Calculated properties

MACE-MPA-0 (machine-learned potential) run on 6H-silicon carbide (space group P63mc), relaxed from P63mc finished: volume = 11 Å3/atom [measured: volume 10.36 Å³/atom (6-layer polytype, diffraction)]
MACE-MPA-0 (machine-learned potential) run on BaGe2Ni (space group R-3m) finished: E_form = -0.5 eV per atom
HISS run on CrPt4Ni3 (space group I4/mmm), -1.2% uniaxial strain along [001] finished: computed energy gap = 0.0 eV
DFT-r2SCAN run on MoTi3 (space group Cmcm) finished: volume = 16 Å3/atom
DFT-r2SCAN run on Ag3Pt2Y3 (space group P-62m) finished: ρ_calc = 9.312 g/cc, mean nearest-neighbour distance = 2.888 Å, unit cell dimension a = 7.399 Å, c-axis lattice parameter = 3.688 Å, average Ag-site bond length (12 nearest neighbors) = 3.204 Å
DFT-HSE06 run on Ba2Bi2Zn (space group Ibam), under uniaxial strain of +2.4% in the [010] direction finished: unit cell dimension a = 7.315 Å, lattice constant b = 14.80 Å, c-axis lattice parameter = 7.120 Å, ρ_calc = 6.531 g/cc, mean nearest-neighbour distance = 3.093 Å, shortest Ba–neighbor distance in the first coordination shell = 3.425 Å [measured: Ba2Bi2Zn (Ibam): a = 7.28, b = 14.325, c = 7.089 Å (200 K, diffraction, on the paper's own axes)]
mBEEF run on Cu2InS2Se (space group Cc) (remark: doubtful: it includes the strain energy of another functional's geometry) finished: E_form = -0.4 eV per atom
DFT-PBEsol run on Pb3CdSe2Te2 (space group R-3m), on the lattice of Pb3ZnSe2Te2 finished: hole effective mass (harmonic mean over directions) = 0.481 m₀
DFT-PBEsol run on Al7Ba2Ir2Sn (space group P2/m) finished: volume = 21 Å3/atom
evGW@r2SCAN run on AsGa5N2P2 (space group Imm2) finished: computed minimum direct band gap = 1.586 eV
optB88-vdW run on ordered Hf0.25Zr0.75P (space group P3m1) finished: electronic density of states near the Fermi level (within about 0.4 eV) = 0.316 states/eV per atom
vdW-DF-cx run on IrGe (space group P63mc) (remark: doubtful: it includes the strain energy of another functional's geometry) finished: E_form = 0.5 eV per atom [measured: IrGe (Pnma): formation enthalpy -66.21 kJ/mol (direct synthesis calorimetry)]
DFT (LDA) run on MnNb2 (space group I4/mmm) finished: electronic density of states near the Fermi level (within about 0.2 eV) = 0.554 states/eV per atom, Fermi velocity averaged over the Fermi surface = 5.698 10⁵ m/s
MGGAC run on HfZrIr2Co2In2 (space group P-4m2) finished: magnetic moment = 0.3 μB/atom
SevenNet-0 (machine-learned potential) run on cesium nickel fluoride (space group Pm-3m) finished: Debye temperature Θ_D from the average sound velocity = 329.4 K
DFT-PBEsol run on AgBi2LaLi2 (space group P-3m1) finished: elastic stiffness c44 = 15.98 GPa, Poisson's ratio (Voigt–Reuss–Hill average) = 0.361, speed of sound (longitudinal, polycrystalline) = 2.916 km s⁻¹, S-wave velocity of the polycrystalline material = 1.358 km s⁻¹, Debye temperature Θ_D from the average sound velocity = 159.3 K
DFT-HSE06 run on TiMnTe8 (space group P422) (remark: doubtful) finished: spin polarization ratio near the Fermi energy = 39.06 %
DFT-PBEsol run on Au7Ni2 (space group P-31m) finished: polycrystalline shear modulus in the Voigt-Reuss-Hill approximation = 35.48 GPa, Young's modulus (Voigt–Reuss–Hill average) = 99.92 GPa, elastic stiffness c11 = 230.6 GPa, elastic stiffness c12 = 158.5 GPa, elastic stiffness c13 = 150.0 GPa, elastic stiffness c33 = 252.7 GPa
DFT (LDA) run on Sc2Mn4SiGeC2 (space group Amm2) finished: electronic density of states near the Fermi level (within about 0.2 eV) = 0.566 states/eV per atom, spin polarization ratio near the Fermi energy = 0.13 %, highest spin magnetic moment among all atomic sites = 1.609 Bohr magnetons
DFT-PBEsol run on Mn3Ni2Pt (space group Pmma) finished: magnetic moment = 2.1 μB/atom
r2SCAN+D4 run on C2H8IN (space group C2/m) finished: hole effective mass (harmonic mean over directions) = 1.719 m₀
MACE-MPA-0 (machine-learned potential) run on Au2NiSn4 (space group C2/m) finished: E_form = -0.2 eV per atom
AM05 run on Al4HfSc (space group F-43m) finished: volume = 17 Å3/atom
vdW-DF3-opt2 run on S3Se3TiZr2 (space group R3) finished: computed minimum direct band gap = 0.684 eV
MACE-MPA-0 (machine-learned potential) run on In3V4W (space group P4/mmm) finished: B_0 = 113 GPa
HSE06+D3(BJ) run on C13H9NSe (space group P212121) finished: lowest zone-center optical phonon frequency (negative if imaginary) = 18.64 cm^-1
DFT-PBEsol run on In3S2SeTe (space group P-1), P-1 ordered phase, 80% dissimilar pairs finished: volume = 25 Å3/atom
DFT-PBEsol run on CoFe6Ni4Pt (space group Amm2) finished: volume = 11 Å3/atom
DFT-r2SCAN run on ZrFeCo4 (space group F-43m), -3.6% biaxial strain in the (001) plane, other dimensions held finished: electronic density of states near the Fermi level (within about 0.2 eV) = 0.743 states/eV per atom, spin polarization ratio near the Fermi energy = -54.57 %, highest spin magnetic moment among all atomic sites = 3.019 Bohr magnetons, m_L (most magnetic element) = 0.069 Bohr magnetons, ΔE vs. the undeformed cell = 45.26 meV atom⁻¹, ⟨σ_∥⟩ (tension positive) = -17.47 GPa
DFT-r2SCAN run on HgLi2SSe3Si (space group P1), P1 ordered phase, 50% dissimilar pairs finished: electron effective mass = 0.21 m₀
DFT-PBEsol run on AgAl4IrSc2 (space group Amm2) finished: E_form = -0.6 eV per atom
DFT-r2SCAN run on MgLu2O4 (space group Cmce) finished: volume = 12 Å3/atom